Calculated properties

orthorhombic MoB, +0.5% biaxial strain in the (010) plane by HSE => calculated band gap 0.00 eV [lab value: unstrained MoB (β, Cmcm): band gap 0 eV (metallic, no gap)]
Ti$_2$InSi (P4/mmm, no. 123) by HSEsol => calculated band gap 0.00 eV
CaAl$_4$O$_7$ (C2/c, no. 15) by GGA-PBEsol => calculated band gap 4.10 eV
GaAsSSe$_3$ (P1, no. 1) by HSE => calculated band gap 2.08 eV
NiAs-type TiSe, +2% biaxial strain in the (11-20) plane, other dimensions held by HSE => calculated band gap 0.00 eV
LaSe$_2$ (C2/m, no. 12) by LDA => calculated band gap 1.04 eV [lab value: LaSe2 (P21/c): band gap 1.06 eV (film, optical transmission)]
La$_2$FeAlO$_6$ (I4/m, no. 87) by HSE (remark: not the ground state; doubtful: two programs disagree under PBEsol) => calculated band gap 3.58 eV
Ag$_2$CdGeSeTe$_3$ (Cm, no. 8) by HSE => calculated band gap 0.56 eV